First-principles data

BeMnF6 (P21/c, No. 14); r2SCAN (remark: the magnetic order is undecided); maximum magnetic moment on an individual atom: 2.32 μ_B; μ_0M: 0.35 T; lowest energy among non-FM spin configurations, referenced to FM: -1 meV per magnetic atom
CaBi(PO4)Cl2 (P21, No. 4); r²SCAN+rVV10; computed E_g^dir: 3.92 eV
Cs4WS5 (P21/m, No. 11); DD-RSH-CAM with spin-orbit coupling; computed E_gap: 1.98 eV
Al2TeS4 (I4/m, No. 87); r²SCAN+rVV10; computed E_g^dir: 2.24 eV
Ge2ON2 (C2/c, No. 15); r2SCAN; mean atomic volume: 14.7 Å3/atom [experiment: Ge2ON2 (Cmc21): volume 13.68 Å³/atom (diffraction)]
Zr2TiBe3Si3 (P63/mcm, No. 193); r2SCAN; density: 4.51 g/cm^3; atomization energy per atom: 5.29 eV/atom; N(E_F): 0.168 per eV per atom
AuGaSiO5 (Pmma, No. 51); r2SCAN; computed E_gap: 2.17 eV
GeV2S5 (P21/m, No. 11); r²SCAN+rVV10; E_form: -0.92 eV/atom
MgMn4Te5 (001) (I4/mmm, No. 139); r²SCAN+rVV10; γ_surf: 0.15 J/m^2
Sr2CuO3 (Immm, No. 71); r2SCAN; mean atomic volume: 14.5 Å3/atom [experiment: volume 14.54 Å³/atom (diffraction)]
Ru7C (P-3m1, No. 164); r2SCAN; mean atomic volume: 12.5 Å3/atom
YCr2SiC (Cmcm); r2SCAN; magnetic moment: 0.00 μB per atom
Fe3AlN4 (P-43m, No. 215); r2SCAN; density: 4.76 g/cm^3; formation energy ΔE_cp relative to the most competing phases: 58 meV/atom; atomization energy per atom: 5.06 eV/atom
BiGeRuO7 (C2221); r²SCAN+rVV10; computed E_g^dir: 0.45 eV
MoMnC (Fdd2, No. 43); PBEsol; density: 8.23 g/cm^3; formation energy ΔE_cp relative to the most competing phases: 119 meV/atom; N(E_F): 0.83 per eV per atom
LiCuO2 (I41/a); r²SCAN+U; computed E_g^dir: 1.15 eV
Ba4Zn3Fe2Si3O16 (P1, No. 1); HSE06; computed E_gap: 3.68 eV
Cu3VS3 (Cmm2, No. 35); r²SCAN+rVV10; density: 4.55 g/cm^3; formation energy ΔE_cp relative to the most competing phases: 112 meV/atom; atomization energy per atom: 4.35 eV/atom; N(E_F): 0.15 per eV per atom
ordered Zr0.5Ti0.5O2 (C2/m, No. 12); r2SCAN; magnetic moment: 0.00 μB per atom
LuCo (I41/amd, No. 141); r2SCAN; incompressibility: 80 GPa
SrHgS2 (R-3m, No. 166); r²SCAN+rVV10; magnetic moment: 0.00 μB per atom
Co6Pt2C (Fm-3m, No. 225); r2SCAN; E_form: 0.06 eV/atom
CaSnSb2S6 (C2/c, No. 15); r2SCAN; density: 3.61 g/cm^3; atomization energy per atom: 3.50 eV/atom
Na2Ba5Sr10Si32 (P1, No. 1); r2SCAN; density: 3.18 g/cm^3; formation energy ΔE_cp relative to the most competing phases: 31 meV/atom; atomization energy per atom: 4.04 eV/atom
Ti2NbMo (Immm, No. 71); r2SCAN; computed E_gap: 0.00 eV
Ag2IrWO6 (C2, No. 5); r2SCAN; density: 8.37 g/cm^3; formation energy ΔE_cp relative to the most competing phases: 141 meV/atom; atomization energy per atom: 4.92 eV/atom; N(E_F): 0.08 per eV per atom
TlMgGaF6 (Imma, No. 74); HSE06; computed E_gap: 6.70 eV
AlRhZrO5 (Pca21); r2SCAN; magnetic moment: 0.00 μB per atom
MgVSi2O6 (C2/c), double counting: following, bands: r2scan, kelvin: 600; r²SCAN+DMFT at 600 K; proportion of states on the magnetic ions at the poorer edge of the DMFT band gap, defined as 0 if the gap is absent or set by a broad band: 0.00 %
MgZr2O2N2 (F-43m); r2SCAN; density: 4.78 g/cm^3; formation energy ΔE_cp relative to the most competing phases: 129 meV/atom; atomization energy per atom: 6.49 eV/atom
Si2CNF (P3m1, No. 156); r2SCAN; density: 2.96 g/cm^3; formation energy ΔE_cp relative to the most competing phases: 136 meV/atom; atomization energy per atom: 5.82 eV/atom
Cr5Ge (C2/m, No. 12); r2SCAN; magnetic moment: 0.00 μB per atom